Compound, Symmetry, Case, Method, Remark, Result, experimental value
Pb₂GeSiO₈, P3m1, -, DFT (PBEsol), -, mean atomic volume 24.6 Å^3/atom, -
CrW₂CN₂, Amm2, -, DFT (PBEsol), -, mean atomic volume 9.5 Å^3/atom, -
TiAu₂, I4/mmm, "biaxial ε∥ = -0.8%, (001) plane", r2SCAN meta-GGA, -, average DOS within approximately ±0.2 eV of the Fermi level 0.446 states/eV per atom; ⟨vF⟩ 3.457 10⁵ m/s; spin polarization near the Fermi level 44.68 %; largest atomic spin magnetic moment 0.459 Bohr magnetons; ΔE vs. the undeformed cell 1.682 meV/atom; average in-plane stress (tensile positive) -1.917 GPa, -
Zn₂SSe, P-4m2, "biaxial ε∥ = +3%, (001) plane", Stillinger-Weber (force field), -, mean atomic volume 22.1 Å^3/atom, -
TaNb₃N₄, Pmm2, -, DFT (PBEsol), -, electron effective mass 0.47 m_e, -
B2 NiSi, Pm-3m, -, GFN1-xTB (tight binding), -, mean atomic volume 13.0 Å^3/atom, NiSi (Pnma): volume 12.10 Å³/atom (diffraction)
cubic GaSb, -, -, DFT-LDA, -, "hardness (Vickers, empirical estimate) 5.225 GPa; longitudinal sound velocity vl (polycrystalline) 4.225 km s⁻¹; speed of sound (shear waves, polycrystal) 2.459 km s⁻¹; Debye temperature derived from elastic moduli 268.1 K", "Knoop hardness 4.41 GPa, longitudinal speed of sound 4.3 km/s, transverse speed of sound 2.52 km/s, Debye temperature 266 K"
Mg4ZrN4, P-43m, -, PET-MAD-S 1.6 (machine-learned potential), without LO-TO splitting, ω_max(Γ) 669 cm^-1, -
Ge₉Si, R3m, "biaxial ε∥ = -3.6%, (0001) plane", HSE06 hybrid DFT, -, calculated band gap 0.73 eV, -
Nb4Se3Te5, P3m1, -, DFT (PBE), -, calculated band gap 0.00 eV, -
PtNiSi₂, Pmn2₁, -, AM05, -, mean atomic volume 13.4 Å^3/atom, -
V₄NbN₅, R-3m, -, GFN1-xTB (tight binding), -, softest optical mode frequency at q = 0 (negative if unstable) 80.42 cm^-1, -
Bi₂AlGaO₆, R3, -, r2SCAN+rVV10, -, electron effective mass 0.49 m_e, -
MgBi₂TiS₆, R3, -, r2SCAN meta-GGA, -, calculated minimum direct band gap 1.111 eV, -
PbCdO₂, C2/m, -, rev-vdW-DF2, -, formation enthalpy -1.16 eV per atom, -
V₂TaNbC₄, C2/m, -, DFT (PBE), -, average DOS within approximately ±0.2 eV of the Fermi level 0.423 states/eV per atom, -